With r2SCAN, we obtain for the (11-20) surface of FeSe [P63/mmc] (7.4 Å film) (remark: doubtful) a work function of 4.9 eV. Experiment gives FeSe (P4/nmm) a work function of 5.05 eV (on the (001) face, by laser photoemission, on a cleaved crystal).
Calculations on the (111) surface of Al2Ti [Fm-3m] (14.2 Å film) with vdW-DF-cx (remark: doubtful: the cells may differ in a second way, such as a distortion that only some of them made, so their differences needn't come from the stated change) yield a work function of 2.6 eV.
Calculations on a thin film exposing the (100) face of MnCoF4 (~10 Å slab cut parallel to the {110} planes of the tetragonal parent structure) with PBEsol (remark: not the ground state) yield a work function of 5.2 eV.
With optB88-vdW, we obtain for a (100)-oriented orthorhombic VW surface [#65] (10.8-Å-thick slab) a work function of 4.3 eV.
With PBE, we obtain for a (10-10)-oriented rhombohedral NbMn surface [#166] (6.0-Å-thick slab) (remark: doubtful) a work function of 4.0 eV.
With vdW-DF-C09, we obtain for a (001)-oriented monoclinic NiFe surface [#12] (8.5-Å-thick slab) a work function of 3.9 eV.
With LDA, we obtain for a (110)-oriented tetragonal CoNiAl2 surface [#123] (11.9-Å-thick slab) a work function of 5.0 eV.
Calculations on a (11-20)-oriented omega-titanium surface (11.4-Å-thick slab) with PBEsol yield a work function of 4.4 eV. As measured, Ti (P63/mmc) has a work function of 4.33 eV (approximate).
Calculations on the (110) surface of PdNiSi2 [Pmm2] (4.6 Å film) with PBEsol yield a work function of 4.9 eV.
With PBEsol, we obtain for a thin film exposing the (11-20) face of CaAl2Si2 (thickness of about 8 Å, with substitution of the outermost Ca by Li) a work function of 4.8 eV.
With PBEsol, we obtain for a (110)-oriented tetragonal InPb4Te5 surface [#139] (6.4-Å-thick slab) a work function of 4.3 eV.
With PBEsol, we obtain for a (111)-oriented L12 Fe3Ga surface [#221] (4.2-Å-thick slab) a work function of 4.9 eV.
With LDA, we obtain for a (10-10)-oriented NiAs-type palladium monoantimonide surface (14.1-Å-thick slab) a work function of 4.8 eV.
Calculations on a (001)-oriented monoclinic TiGeSi surface [#15] (8.6-Å-thick slab) with WC yield a work function of 3.9 eV.
With LDA, we obtain for a (110)-oriented rock-salt cadmium(II) telluride surface (6.4-Å-thick slab) a work function of 5.1 eV. When CdTe (F-43m) is measured, the work function is 5.5 eV (p-type).
With optB88-vdW, we obtain for a two-dimensional crystal of monoclinic TiPtSe2Te2 [#6] (1L) (remark: doubtful) a work function of 4.4 eV.
With revPBE, we obtain for a (11-20)-oriented rhombohedral Ta2BP surface [#166] (8.3-Å-thick slab) a work function of 4.1 eV.
Calculations on a (110)-oriented orthorhombic ZrTiSi4 surface [#22] (4.2-Å-thick slab) with LDA yield a work function of 3.8 eV.
Calculations on a two-dimensional crystal of 3R-niobium disulphide [#160] (number of layers: 3) with r2SCAN+D3(BJ) yield a work function of 6.3 eV.
With r2SCAN+rVV10, we obtain for the (11-20) surface of NiAl3 [R-3m] (8.6 Å film) a work function of 4.3 eV.
Calculations on the (001) surface of B20 PtAl [P213] (12.2 Å film) with r2SCAN yield a work function of 4.5 eV.
With RPBE, we obtain for a neutral Sb-on-Se antisite (next to 3 Sb) in a sheet of BiSbSe3 (under +1.5% of biaxial strain in its plane, 35-atom cell) (remark: doubtful) a work function of 5.5 eV.
Calculations on a (110)-oriented CsCl-type TiZn surface (10.9-Å-thick slab) with PBE yield a work function of 3.7 eV.
Calculations on a thin film exposing the (101) face of Hg (elemental mercury) (thickness of about 12 Å, with substitution of the outermost Hg by Cd) with WC yield a work function of 4.2 eV.
Calculations on a (001)-oriented orthorhombic manganese monophosphide surface [#62] (8.8-Å-thick slab) with PBE yield a work function of 4.9 eV.
Calculations on a (001)-oriented C49-titanium disilicide surface (5.4-Å-thick slab) with PBE yield a work function of 4.5 eV. Experiment gives TiSi2 (Fddd) a work function of 3.95 eV.
Calculations on a (100)-oriented orthorhombic LiIr3 surface [#44] (4.0-Å-thick slab) with optB88-vdW yield a work function of 4.2 eV.
Calculations on a (001)-oriented orthorhombic Ru2Pt surface [#71] (8.3-Å-thick slab) with r2SCAN+D3(BJ)-ATM yield a work function of 4.2 eV.
Calculations on a (11-20)-oriented rhombohedral CoAgAs4 surface [#166] (6.3-Å-thick slab) with PBE yield a work function of 4.5 eV.
Calculations on a (110)-oriented B2 cerium monotelluride surface (10.6-Å-thick slab) with LDA yield a work function of 3.1 eV.
With PBEsol, we obtain for a (001)-oriented MnP-type tungsten monophosphide surface (6.2-Å-thick slab) a work function of 4.9 eV.
With PBEsol, we obtain for a (110) film of BeFeNiSi (about 8 Å thick, with Ga for the outermost Be) a work function of 4.7 eV.